First-principles data

trigonal Zr<sub>2</sub>HfC<sub>3</sub> in P-3m1, on the lattice of Zr2TiC3 | PW91 | calculated energy gap: 0.00 eV
Al3GaH12 in R-3m | r²SCAN | cell volume per atom: 11.5 Å³ per atom
Si3C2Ge in P63mc | rev-vdW-DF2 | ΔH<sub>f</sub>: 0.13 eV/atom
BaCaNb2O6 in P4/mmm, -3% biaxial strain in the (001) plane | PBEsol | out-of-plane strain ε<sub>⊥</sub> for the (001) orientation: 1.891 %
trigonal Hg<sub>2</sub>Zn<sub>4</sub>Se<sub>3</sub>Te<sub>3</sub> in P3m1 | PET-MAD-S 1.6 (machine-learned potential) | ΔH<sub>f</sub>: -0.53 eV/atom
tetragonal Ca<sub>2</sub>Au<sub>2</sub>Pb in P4/mbm | PBE | cell volume per atom: 25.8 Å³ per atom [measured: volume = 24.72 Å³/atom (293 K, diffraction)]
TiWGe2Si2 in C2 | PBEsol | calculated energy gap: 0.00 eV
orthorhombic cobalt diantimonide | PET-OMat-S (machine-learned potential) | cell volume per atom: 20.5 Å³ per atom
ScGe2SbS5, sheet, -1% uniaxial strain along a shortest lattice vector | HSE06 (remark: doubtful) | ionization potential (IP): 6.82 eV
hexagonal ZrWC<sub>2</sub> in P-6m2, -1.2% biaxial strain in the (0001) plane | SevenNet-l3i5 (machine-learned potential) | cell volume per atom: 11.9 Å³ per atom
tetragonal ZrTaCN in P4/mmm | r²SCAN | cell volume per atom: 11.6 Å³ per atom
rhombohedral Al<sub>7</sub>As<sub>4</sub>Sb<sub>3</sub> in R3m, +1% biaxial strain in the (0001) plane | revTPSS | electron effective mass: 0.10 m₀